Computed values

- Ga1 N4 Sc3 (Pm), in the In₃GaN₄ lattice: PET-MAD-S 1.6 (machine-learned potential) (remark: without LO-TO splitting) highest zone-center phonon 605 cm⁻¹
- Ge1 Si1 Sn2 (P-4m2), ε_biax = -1.5% in the (001) plane, all other strains zero: PET-OMat-S (machine-learned potential) (remark: without LO-TO splitting) highest zone-center phonon 333 cm⁻¹
- In1 Sc1 Se2 Te1 (R3m): PBE+D3(BJ) (remark: without LO-TO splitting) highest zone-center phonon 257 cm⁻¹
- wurtzite aluminum nitride, under uniaxial strain of -0.5% in the [1-100] direction: GGA-PBEsol (remark: without LO-TO splitting) highest zone-center phonon 717 cm⁻¹; vs observed: AlN (F-43m): highest zone-centre phonon = 646 cm⁻¹ (film, infrared spectroscopic ellipsometry)
- B2 nickel monoaluminide (Pm-3m), biaxially strained by -1% in the (001) plane: GGA-PBE (remark: without LO-TO splitting) highest zone-center phonon 294 cm⁻¹
- octalithium plumbate (R-3): GGA-PBEsol (remark: without LO-TO splitting) highest zone-center phonon 610 cm⁻¹
- In1 N2 Sc1 (R-3m): GGA-PBE (remark: without LO-TO splitting) highest zone-center phonon 563 cm⁻¹
- Cu2 Li1 Na1 Se2 (P4mm), under uniaxial strain of -3% in the [001] direction: GGA-PBEsol (remark: without LO-TO splitting) highest zone-center phonon 224 cm⁻¹
- Ge1 Si1 (Pmma), under uniaxial strain of +2.4% in the [001] direction: Tersoff (force field) (remark: without LO-TO splitting) highest zone-center phonon 503 cm⁻¹; vs observed: Si0.5Ge0.5 (diamond-type random alloy, Fd-3m): highest zone-centre phonon = 490 cm⁻¹ (film, 300 K, Raman scattering)
- AgHgBiS3 (Cc): PET-OMAD-S (machine-learned potential) (remark: without LO-TO splitting) highest zone-center phonon 316 cm⁻¹
- Cd1 O2 Zn1 (P-4m2): GGA-PBEsol (remark: without LO-TO splitting) highest zone-center phonon 495 cm⁻¹
- N4 Nb1 Zr3 (Cmmm), strained +1.12% in shear between [001] and [010]: PET-MAD-S 1.6 (machine-learned potential) (remark: without LO-TO splitting) highest zone-center phonon 505 cm⁻¹
- MoSi2-type Cr₂Al: SevenNet-l3i5 (machine-learned potential) (remark: without LO-TO splitting) highest zone-center phonon 383 cm⁻¹
- Nb1 Si2 Ti1 (Immm), uniaxial [010] strain of -3.6%, laterally clamped: PET-MAD-S 1.6 (machine-learned potential) (remark: without LO-TO splitting) highest zone-center phonon 383 cm⁻¹
- CuPt-ordered InGaP₂ (R3m), biaxially strained by -3.6% in the (10-10) plane: GGA-PBE (remark: without LO-TO splitting) highest zone-center phonon 367 cm⁻¹; vs observed: unstrained InGaP2 (alloy, F-43m): highest zone-centre phonon = 372 cm⁻¹ (infrared transmission)
- Si1 Sn1 (F-43m), under uniaxial strain of -1% in the [111] direction: PET-OMat-S (machine-learned potential) (remark: without LO-TO splitting) highest zone-center phonon 341 cm⁻¹
- zirconium ditelluride (P-3m1), biaxially strained by +0.75% in the (0001) plane: optB88-vdW (remark: without LO-TO splitting) highest zone-center phonon 206 cm⁻¹
- Cd1 O4 Zn3 (C2/m), in the MgZn₃O₄ lattice: DFT-LDA (remark: without LO-TO splitting) highest zone-center phonon 586 cm⁻¹
- Sr2TiSnO6 (I4/m), -1.6% uniaxial strain along [100]: rigid-ion Morse (force field) (remark: doubtful: this method may have relaxed the cell to another structure than the given one; without LO-TO splitting) highest zone-center phonon 881 cm⁻¹
- Ag1 S1 (F-43m): PBE+D3(BJ) (remark: without LO-TO splitting) highest zone-center phonon 229 cm⁻¹
- Cl3 Cs2 I3 Pb2 (P-4m2): MACE-MPA-0 (machine-learned potential) (remark: without LO-TO splitting) highest zone-center phonon 213 cm⁻¹
- Mn1 Ru1 (Pm-3m): GGA-PBE (remark: without LO-TO splitting) highest zone-center phonon 220 cm⁻¹
- L10 NiFe, strained +5.4% in shear between [110] and [001]: EAM (force field) (remark: without LO-TO splitting) highest zone-center phonon 564 cm⁻¹
- Co3 Ir1 Si8 (Cmmm): GFN1-xTB (tight binding) (remark: without LO-TO splitting) highest zone-center phonon 403 cm⁻¹